With LDA, we obtain for Si_Sb (site 1 of 4) in Al7AsP2Sb4 (R3m, no. 160) (1 in 16) (remark: doubtful: the moment doesn't fit the electron count, so bands are partly filled on this k-mesh) a computed largest spacing between adjacent energy levels near the Fermi level of 0.263 eV and a computed E_gap (HOMO-LUMO) of 0.000 eV.
With MN15-L, we obtain for As_O in antifluorite Li2O (1 in 16) (remark: doubtful: the run may have ended in a false, metastable or unconverged electronic or spin state) a computed largest spacing between adjacent energy levels near the Fermi level of 1.747 eV. Experimentally, undoped Li2O (Fm-3m) has an optical gap of 6.6 eV (optical absorption).
With HISS, we obtain for TiSn3S6Se2 (P3m1) a computed largest spacing between adjacent energy levels near the Fermi level of 1.329 eV and a computed E_gap (HOMO-LUMO) of 1.329 eV.
With HSE12, we obtain for Sb_Pt in a sheet of HfPtS6Sn (1 in 4) a computed largest spacing between adjacent energy levels near the Fermi level of 1.031 eV and a maximum atom-resolved spin moment of 0.146 Bohr magnetons.
With HSE06, we obtain for C_N (site 1 of 4) in GaN7Sc6 (I4/mmm, no. 139) (2.86% C) (remark: doubtful: the cells may differ in a second way, such as a distortion that only some of them made, so their differences needn't come from the stated change) a computed largest spacing between adjacent energy levels near the Fermi level of 0.782 eV.
Calculations on neutral V_In in BiF6In (R-3, no. 148) (32-atom cell) with rVV10 yield a computed largest spacing between adjacent energy levels near the Fermi level of 2.851 eV and a computed E_gap (HOMO-LUMO) of 0.187 eV.
Calculations on ordered Rb2AgAsSe0.5S3.5 (P1, no. 1) (middle pair) with r2SCAN50 yield a computed largest spacing between adjacent energy levels near the Fermi level of 5.141 eV and a computed E_gap (HOMO-LUMO) of 5.141 eV.
With PBE0-1/3, we obtain for Pb substituting for Mg in Mg2Si (Fm-3m) (1 in 16) a computed largest spacing between adjacent energy levels near the Fermi level of 0.708 eV and a computed E_gap (HOMO-LUMO) of 0.708 eV. Experiment gives undoped Mg2Si (Fm-3m) a band gap of 0.78 eV (0 K).
With M06-SX, we obtain for S_Se (site 8 of 8) in ordered In0.625Ga0.375Se (Pm, no. 6) (12.5% S) a computed largest spacing between adjacent energy levels near the Fermi level of 1.533 eV and a computed E_gap (HOMO-LUMO) of 1.533 eV.
Calculations on a neutral Cu-on-Ga antisite in CuMnGaS3 (P1) (36-atom cell) with HSE06 (remark: doubtful: the moment doesn't fit the electron count, so bands are partly filled on this k-mesh) yield a computed largest spacing between adjacent energy levels near the Fermi level of 1.764 eV, a computed E_gap (HOMO-LUMO) of 0.000 eV, a net spin magnetization integrated over the cell of 1.5 Bohr magnetons and a maximum atom-resolved spin moment of 4.368 Bohr magnetons.
With DD-RSH-CAM, we obtain for Te substituting for S (site 1 of 5) in Sn3PtS5Se3 (Pm) (1 in 10) a computed largest spacing between adjacent energy levels near the Fermi level of 1.394 eV and a computed E_gap (HOMO-LUMO) of 1.394 eV.
With HSE06, we obtain for neutral Rb_i in MnRb2Se2 (Ibam, no. 72) (30-atom cell) (remark: not the ground state; doubtful: the moment doesn't fit the electron count, so bands are partly filled on this k-mesh) a computed largest spacing between adjacent energy levels near the Fermi level of 2.439 eV, a computed E_gap (HOMO-LUMO) of 0.000 eV, a net spin magnetization integrated over the cell of 29.5 Bohr magnetons and a maximum atom-resolved spin moment of 4.458 Bohr magnetons.
With HISS, we obtain for HO4RbSe (P1, no. 1) a computed largest spacing between adjacent energy levels near the Fermi level of 7.077 eV and a computed E_gap (HOMO-LUMO) of 7.077 eV.
Calculations on 2H-Te2W with r2SCAN+SOC yield a computed largest spacing between adjacent energy levels near the Fermi level of 0.788 eV and a computed E_gap (HOMO-LUMO) of 0.788 eV. In the lab, Te2W (1T', 6-layer polytype) shows a band gap of 0.06 eV (quantum spin Hall monolayer on bilayer graphene/6H-SiC, ARPES).
Calculations on Br_O (2-fold site) in YC3O6H3 (R3m, no. 160) (1 in 12) with HSE12 yield a computed largest spacing between adjacent energy levels near the Fermi level of 3.041 eV, a computed E_gap (HOMO-LUMO) of 2.813 eV, a net spin magnetization integrated over the cell of 1 Bohr magnetons and a maximum atom-resolved spin moment of 0.191 Bohr magnetons.
With HSE06, we obtain for a neutral S-on-Hg antisite in MgCd2HgS4 (P3m1) (32-atom cell) a computed largest spacing between adjacent energy levels near the Fermi level of 1.828 eV and a computed E_gap (HOMO-LUMO) of 1.828 eV.
With HSE06+D3(BJ), we obtain for neutral V_Sb (site 4 of 4) in Bi2Sb4Te9 (P3m1, no. 156) (45-atom cell) (remark: doubtful: the k-mesh, or the interpolation on it, may be too coarse) a computed largest spacing between adjacent energy levels near the Fermi level of 0.472 eV.
With sX-LDA, we obtain for neutral In_Sc in InN6Sc2Y3 (P2/m, no. 10) (24-atom cell) a computed largest spacing between adjacent energy levels near the Fermi level of 1.542 eV and a computed E_gap (HOMO-LUMO) of 1.542 eV.
Calculations on Lu_Sc (site 1 of 2) in cubic O3Sc2 (Ia-3, no. 206) (1 in 16) with PBEsol yield a computed largest spacing between adjacent energy levels near the Fermi level of 3.800 eV and a computed E_gap (HOMO-LUMO) of 3.800 eV. When undoped O3Sc2 (Ia-3) is measured, the band gap is 5.7 eV.
Calculations on neutral V_Zn (site 5 of 5) in MgS5SeZn5 (P3m1, no. 156) (36-atom cell) with HSE06 (remark: doubtful: the moment doesn't fit the electron count, so bands are partly filled on this k-mesh) yield a computed largest spacing between adjacent energy levels near the Fermi level of 2.495 eV, a computed E_gap (HOMO-LUMO) of 0.000 eV, a net spin magnetization integrated over the cell of 1 Bohr magnetons and a maximum atom-resolved spin moment of 0.396 Bohr magnetons.
With LDA, we obtain for Sr_Cs in Cs2H6InNa (Fm-3m, no. 225) (1 in 8) a computed largest spacing between adjacent energy levels near the Fermi level of 0.795 eV and a computed E_gap (HOMO-LUMO) of 0.000 eV.
Calculations on Hf_Ni in ilmenite NiO3Ti (R-3, no. 148) (1 in 8) with PBEsol (remark: not the ground state) yield a computed largest spacing between adjacent energy levels near the Fermi level of 0.673 eV and a computed E_gap (HOMO-LUMO) of 0.000 eV.
Calculations on MgCdZn6S8 (P-42m) with DD-RSH-CAM yield a computed largest spacing between adjacent energy levels near the Fermi level of 3.912 eV and a computed E_gap (HOMO-LUMO) of 3.912 eV.
With HSE06, we obtain for neutral P_As (site 3 of 4) in As4Ga5InP2 (Pmm2, no. 25) (24-atom cell) a computed largest spacing between adjacent energy levels near the Fermi level of 1.480 eV and a computed E_gap (HOMO-LUMO) of 1.480 eV.